Simulation summary

crystal	symmetry	system	theory	remark	result	expt.
RuIr	P4/mmm	-	optB88-vdW	-	N(E) within ~0.2 eV of EF 0.945 states/eV per atom; average vF 6.702 10⁵ m/s	-
YRe2SiC	Cmcm	+2.4% shear strain between [010] and [001]	PBEsol	-	N(E) within ~0.2 eV of EF 0.420 states/eV per atom; strain energy 2.388 meV/atom; shear stress 2.034 GPa	-
Sn2Si5Ge	#156	uniaxial strain ∥ [11-20]: -0.5%	PBE	-	N(E) within ~0.2 eV of EF 0.063 states/eV per atom	-
TiPtS2Se2	#164	biaxial ε∥ = +1%, (0001) plane	LDA	doubtful	N(E) within ~0.2 eV of EF 0.304 states/eV per atom	-
Ti2ZrTa2Si5	#160	-	PBE+SOC	-	N(E) within ~0.2 eV of EF 0.580 states/eV per atom	-
ScTaV2Re2	#44	-	WC	-	N(E) within ~0.2 eV of EF 0.460 states/eV per atom	-
B2 SbIn	-	-	r²SCAN	-	N(E) within ~0.2 eV of EF 0.546 states/eV per atom; average vF 12.00 10⁵ m/s	-
MnP-type NiGe	-	biaxial ε∥ = +2%, (010) plane	PBE	-	N(E) within ~0.2 eV of EF 0.352 states/eV per atom; strain energy 4.810 meV/atom; direction-averaged in-plane stress σip (positive for tension) 2.203 GPa	-
W4MoN5	P-6m2	-1% biaxial strain in the (0001) plane	PBE	-	N(E) within ~0.2 eV of EF 0.504 states/eV per atom; direction-averaged in-plane stress σip (positive for tension) -6.857 GPa	-
PdCoSe2	#166	biaxial ε∥ = +1.2%, (0001) plane	PBEsol	-	N(E) within ~0.2 eV of EF 0.900 states/eV per atom; average vF 2.368 10⁵ m/s; strain energy 1.754 meV/atom; direction-averaged in-plane stress σip (positive for tension) 1.179 GPa	-
TiSe	#194	-	PBE	-	N(E) within ~0.2 eV of EF 0.584 states/eV per atom; average vF 2.666 10⁵ m/s	-
WNbO4	Cmmm	-	LAK	-	N(E) within ~0.2 eV of EF 0.476 states/eV per atom	-
Co4SnP	P-6m2	-	PBE	-	N(E) within ~0.2 eV of EF 1.022 states/eV per atom; spin polarization around the Fermi energy -13.39 %; highest spin magnetic moment among all atomic sites 0.598 μ_B	-
Bi2FeAlO6	#87	-	LAK	-	N(E) within ~0.2 eV of EF 0.464 states/eV per atom; spin polarization around the Fermi energy -100 %; highest spin magnetic moment among all atomic sites 0.852 μ_B	-
Li3Al2Sb2	C2/m	-	PBEsol	-	N(E) within ~0.2 eV of EF 0.266 states/eV per atom	-
BaAl2SnO6	P4/mmm	at 1.5 GPa	r²SCAN	doubtful	N(E) within ~0.2 eV of EF 0.064 states/eV per atom	-
Zr2AgC	#194	biaxial ε∥ = -1%, (0001) plane	PBEsol	-	N(E) within ~0.2 eV of EF 0.763 states/eV per atom; strain energy 2.796 meV/atom; direction-averaged in-plane stress σip (positive for tension) -2.747 GPa	-
LaNi2Sn2	#139	at 8 GPa	MS2	-	N(E) within ~0.2 eV of EF 0.729 states/eV per atom	-
FeCoNi2	#25	biaxial ε∥ = -2%, (001) plane	PBE	-	N(E) within ~0.2 eV of EF 0.714 states/eV per atom; spin polarization around the Fermi energy -53.94 %; highest spin magnetic moment among all atomic sites 2.721 μ_B	-
PbSiGe2	#25	uniaxial [100] strain of +1.6%, laterally clamped	TPSS	-	N(E) within ~0.2 eV of EF 0.071 states/eV per atom	-
Zr4CrC2N3	#139	lattice fixed to that of Zr4TiC2N3	SCAN	-	N(E) within ~0.2 eV of EF 0.503 states/eV per atom; spin polarization around the Fermi energy -4.39 %; highest spin magnetic moment among all atomic sites 0.552 μ_B	-
hcp Ti	-	-	r²SCAN	-	N(E) within ~0.2 eV of EF 0.901 states/eV per atom; average vF 3.162 10⁵ m/s	-
LaCrGe3	#194	-3% biaxial (0001) strain at constant perpendicular cell length	LDA	-	N(E) within ~0.2 eV of EF 0.389 states/eV per atom; spin polarization around the Fermi energy -54.34 %; highest spin magnetic moment among all atomic sites 1.161 μ_B	unstrained LaCrGe3 (hexagonal perovskite, P63/mmc): ordered moment = 1.4 μB (for Cr, 5 K, neutron powder diffraction)
TaWSe2Te2	#156	biaxial ε∥ = +2%, (0001) plane	PBEsol	-	N(E) within ~0.2 eV of EF 0.504 states/eV per atom	-
Li2AgBi	F-43m	+1% uniaxial strain along [001]	r2SCAN+D4	-	N(E) within ~0.2 eV of EF 0.020 states/eV per atom	-
CaIn2C2	P2/m	-	PBEsol	-	N(E) within ~0.2 eV of EF 0.270 states/eV per atom	-
TaMoN2	#187	at 4 GPa	BLYP	-	N(E) within ~0.2 eV of EF 0.443 states/eV per atom	-
TaHfSe4	#10	-	LDA	-	N(E) within ~0.2 eV of EF 0.371 states/eV per atom	-
Mn2Ni4InGa	#166	uniaxial [1-100] strain of -3.6%, laterally clamped	r²SCAN	-	N(E) within ~0.2 eV of EF 0.621 states/eV per atom; spin polarization around the Fermi energy -41.52 %; highest spin magnetic moment among all atomic sites 3.681 μ_B	-
Ga2CO	#156	-	PBE	-	N(E) within ~0.2 eV of EF 0.131 states/eV per atom	-
Ti2W5	#69	uniaxial strain ∥ [100]: +2%	r²SCAN	-	N(E) within ~0.2 eV of EF 0.800 states/eV per atom	-
In3GaN2As2	#25	-	LDA	-	N(E) within ~0.2 eV of EF 0.208 states/eV per atom	-